Calculated properties

crystal; space group; system; lab value; functional; remark; result
Pt1 Si1; P63/mmc; -; -; DFT (r2SCAN); -; "elastic constant C13 119.9 GPa; elastic constant C33 453.9 GPa; elastic constant C44 73.21 GPa; Poisson's ratio (Hill average) 0.359; longitudinal speed of sound in a polycrystal 4.897 km/s; transverse speed of sound in a polycrystal 2.299 km/s"
Hf1 La2 Mg1 O6; R3; constrained to the MgY2HfO6 lattice; -; DD-r2SCANH; -; calculated band gap 7.14 eV
Al2 In2 Li4 S5 Se3; P1; under biaxial strain of +1% in the (100) plane; -; DFT (PBEsol); -; "longest distance from Al to its first shell of neighbours 2.405 Å; strain normal to the (100) plane -0.633 %"
Ba2 O1 Sc2 Sn2; I4/mmm; -; -; DFT (PBEsol); -; formation energy -1.42 eV per atom
Al1 Lu2 O6 Sc1; C2/m; under uniaxial strain of +3% in the [010] direction; -; DD-r2SCANH; -; calculated smallest direct gap 6.565 eV
Co1 Ni2 Ti1; P4/mmm; -; -; DFT (PBEsol); -; orbital moment of the most magnetic element 0.027 μB
Hf4 In1 Pd4 Sb2 Tl1; I-4; -; -; DFT (r2SCAN); -; volume 21.1 Å³ per atom
MnNi2; C2/m; -; -; PET-OMat-S (machine-learned potential); without LO-TO splitting; highest zone-center phonon 304 cm⁻¹
S1 Se3 Sn1 Zr1; Cm; under biaxial strain of +0.8% in the (100) plane; -; r2SCAN+D3(BJ); -; "longest distance from Sn to its first shell of neighbours 2.780 Å; strain normal to the (100) plane -0.728 %"
Cu2CdSnTe4; I-42m; +3% uniaxial strain along [110]; -; CHGNet 0.3.0 (machine-learned potential); -; "energy relative to the unstrained cell 0.779 meV/atom; uniaxial stress, positive in tension 0.268 GPa"
Fe1 Ni6 Pd2; C2/m; -; -; WC; -; magnetic moment 0.83 μB per atom
hcp Ru; P63/mmc; -; transverse speed of sound = 3740 m/s, or 3.74 km/s (hcp), Debye temperature = 555 K (compiled low-temperature limit); DFT (PBEsol); -; "transverse speed of sound in a polycrystal 4.140 km/s; elastic Debye temperature 576.9 K"
Au5 Na1 Zn1; I-4m2; -; -; DFT (r2SCAN); -; "reflectance at 589 nm 66.71 %; refractive index at 589 nm 2.404; extinction coefficient at 589 nm 4.159; refractive index at 193 nm 1.011; extinction coefficient at 193 nm 1.452"
Ag4 Eu1 Sn1; F-43m; -; -; DFT (PBEsol); -; formation energy -0.29 eV per atom
Co1 Nb5 Zn4; P4/mmm; constrained to the Hf5CoZn4 lattice; -; DFT (r2SCAN); -; magnetic moment 0.24 μB per atom
C6H6N4O2; P-1; -; -; r2SCAN+D3(BJ)-ATM; doubtful; electron effective mass 2.71 electron masses